At the GGA-PBE level, Sn2Cu2Au3Ag (#6) ((001) in-plane biaxial strain of -1.5%) shows a volume of 18.6 Å³ per atom. According to PET-MAD-S 1.6 (machine-learned potential), Zr3LaSi4 (#6) ((001) in-plane biaxial strain of -2.25%) has a volume of 19.0 Å³ per atom. At the PET-MAD-S 1.6 (machine-learned potential) level, TaN (P63mc) shows a volume of 12.9 Å³ per atom. Experimentally, TaN (P6/mmm) has a volume of 11.31 Å³/atom (diffraction). According to PET-OMAD-S (machine-learned potential), chromium aluminum carbide MAX phase (#194) (external pressure of 3 GPa) has a volume of 10.6 Å³ per atom. At the PBEsol+U level, Ti2LuKO6 (#38) shows a volume of 11.7 Å³ per atom. At the GGA-PBE level, PbTiSr2O6 (#123) shows a volume of 14.0 Å³ per atom. At the SevenNet-l3i5 (machine-learned potential) level, stishovite (SiO2) (P42/mnm) shows a volume of 8.0 Å³ per atom. In experiments on SiO2 (P42/mnm), the volume is 7.77 Å³/atom (diffraction). At the GGA-PBEsol level, niobium phosphide (#109) (-2% strain applied along the [110] axis) shows a volume of 15.4 Å³ per atom. According to Vashishta (force field), zinc-blende InP (F-43m) (-0.5% biaxial strain in the (001) plane) has a volume of 25.2 Å³ per atom. When unstrained InP (F-43m) is measured, the volume is 25.03 Å³/atom (diffraction). According to DFT-LDA, HfZrCl8 (P2) (+2% biaxial strain in the (100) plane) has a volume of 25.0 Å³ per atom. At the SevenNet-0 (machine-learned potential) level, SnGeSb4Se8 (Cm) shows a volume of 29.4 Å³ per atom. At the PET-MAD-S 1.6 (machine-learned potential) level, Mo2Zr4CN (#164) shows a volume of 16.3 Å³ per atom.